PBEsol predicts that AlScPAs (space group R3m) (+1% (11-20) biaxial strain) has an atomic volume of 24.3 Å3/atom.
r2SCAN+D4 predicts that BSiPN4 (space group R3) (+4.5% biaxial strain parallel to (10-10), zero out-of-plane strain) (remark: without LO-TO splitting) has a highest optical phonon frequency at Γ of 1212 1/cm.
SCAN+rVV10 gives stannous telluride (SnTe) (space group Pnma) a calculated VBM–CBM gap of 0.43 eV. In the lab, SnTe (phase not stated) shows a band gap of 0.3 eV (4 K, approximate).
PET-OMat-S (machine-learned potential) gives the Au-Ag compound AuAg (space group Pmmn) an atomic volume of 17.9 Å3/atom.
r2SCANh+SOC predicts that Zn2Y2Cu2As3P (space group Cm) has a calculated VBM–CBM gap of 0.54 eV.
PBEsol predicts that La2Fe2Al2C (lanthanum iron aluminum carbide) (space group C2/m) (-0.8% (001) biaxial strain) has an atomic volume of 17.9 Å3/atom.
mBEEF gives V3Rh (space group Pm-3n) an atomic volume of 13.3 Å3/atom. Experiment gives it a volume of 13.54 Å³/atom (diffraction).
PBEsol gives the Mg-Ti-Ir-Pt compound MgTiIrPt (space group I-4m2) a ΔEf of -0.79 eV/atom.
optB88-vdW predicts that Cu4PtAl5 (space group P4/mmm) has an electronic DOS in a window of about ±0.2 eV centered on the Fermi energy of 0.242 states/eV per atom.
r2SCAN predicts that WSiO4 (space group I41md) has a ΔEf of -2.27 eV/atom.
PET-OMat-S (machine-learned potential) gives SnAlNaTe2Se2 (space group C2) an atomic volume of 34.5 Å3/atom.
PBEsol predicts that Ti6Ga2C (titanium gallium carbide) (space group P4/mmm) (+2% [001] uniaxial strain) (remark: without LO-TO splitting) has a highest optical phonon frequency at Γ of 739 1/cm.
HSE03 predicts that the Ir-Mn-Al compound Ir2MnAl (space group P4/mmm) has an electronic DOS in a window of about ±0.2 eV centered on the Fermi energy of 0.259 states/eV per atom, a spin polarisation of the electronic states near the Fermi level of 50.64 % and a largest local magnetic moment (spin contribution) of 4.211 μB.
r2SCAN gives NaHClBr (space group Cm) a hole eff. mass (directional harmonic avg.) of 1.894 m0.
r2SCAN gives antiperovskite Lu3InN (space group Pm-3m) an electrical resistivity at 300 K of 22.9 μΩ-cm.
HSE06 predicts that K2TeBr3Cl3 (space group Cm) (keeping the Rb2TeBr3Cl3 lattice) has a calculated VBM–CBM gap of 3.25 eV.
r2SCAN+D3(BJ) gives AgAl3As2Te2 (space group P-4m2) (+1.6% biaxial strain in the (100) plane) (remark: doubtful) a mean high-frequency relative permittivity of 8.060 and a n_avg (long-wavelength limit, mean over directions) of 2.839.
optPBE-vdW predicts that In2CuAgSe2Te2 (space group C2) has an atomic volume of 30.5 Å3/atom.
r2SCAN predicts that barium aluminum niobate (Ba2AlNbO6) (space group Fm-3m) (pressure: 1.5 GPa) has a calculated VBM–CBM gap of 3.49 eV.
PBEsol predicts that AgSiSb (space group R3m) (remark: without LO-TO splitting) has a highest optical phonon frequency at Γ of 408 1/cm.
PBEsol gives Ta2CaSr2BaO9 (space group P-3m1) an electron band mass of 0.60 m0.
RS-DDH gives MgHgS2 (magnesium mercury sulfide) (space group R-3m) a calculated min. direct gap of 3.430 eV.
HSE06+D3(BJ) predicts that InGaTe2 (indium gallium telluride) (space group P3m1) (+2.4% (0001) biaxial strain) has a calculated min. direct gap of 0.401 eV, an E(ε) − E(0) of 8.916 meV/atom and an average of the two in-plane principal stresses (tension taken as positive) of 1.868 GPa.
r2SCAN gives the Sr-Pd-Cu compound SrPdCu2 (space group R-3m) a ΔEf of -0.25 eV/atom.
PET-OMAD-S (machine-learned potential) predicts that InGa3AlP5 (space group R3m) has a ΔEf of -0.37 eV/atom.
r2SCAN+D4 predicts that α-sodium aluminum dioxide has a ΔEf of -2.88 eV/atom. In the lab, NaAlO2 (Pna21) shows a formation enthalpy of -1136 kJ/mol (298 K).
WC predicts that C15b Cu5Zr (remark: doubtful: it includes the strain energy of another functional's geometry) has a ΔEf of -0.14 eV/atom.
LDA gives Cs2TiBr5I (space group I4mm) a hole eff. mass (directional harmonic avg.) of 0.665 m0.
CAM-B3LYP predicts that Ca2Li2PAs (space group P-6m2) has a calculated VBM–CBM gap of 4.50 eV.
r2SCAN gives the Lu-Zn-Ga compound Lu3Zn2Ga (space group P4/mmm) (keeping the Y3Zn2Ga lattice) an electrical resistivity at 300 K of 28.7 μΩ-cm.
SevenNet-l3i5+D3(BJ) (machine-learned potential) predicts that GeSbS3 (space group R-3) (keeping the GeSbSe3 lattice) (remark: without LO-TO splitting) has a highest optical phonon frequency at Γ of 331 1/cm.
SevenNet-0 (machine-learned potential) gives the Ta-V-Ir-Al compound TaVIr6Al4 (space group I4/mmm) (+1.2% [001] uniaxial strain) an E(ε) − E(0) of 0.577 meV/atom and a uniaxial stress (tension positive) of 1.132 GPa.